formula, symmetry, system, theory, computed band gap Eg [eV], lab value
B₇NP₆, "I-4m2, no. 119", +3% isotropic strain within the (001) plane, hybrid DFT (HSE06), 1.3, -
Nb₅Se₄, "I4/m, no. 87", +3% isotropic strain within the (110) plane, hybrid DFT (HSE06), 0.0, "unstrained Nb5Se4 (I4/m): band gap = 0 eV (a metal, no gap)"
LaPdCuCd, R3m, -, hybrid DFT (HSE06), 0.0, -
Pd₅NiGe₄, "Pm, no. 6", -, HSE12s, 0.0, -
MgBe2Zn2S5, R3m, -1% biaxial strain in the (10-10) plane, GAM, 3.3, -
TiCu₅, "F-43m, no. 216", +1% strain applied along the [110] axis, DFT (PBEsol), 0.0, -
ordered Sn₀.₅Ge₀.₅O₂, "Cmmm, no. 65", +2.4% isotropic strain within the (100) plane, sX-LDA, 2.4, -
RhFe₇, "Fm-3m, no. 225", at the lattice parameters of RhNi₇, hybrid DFT (HSE06), 0.0, -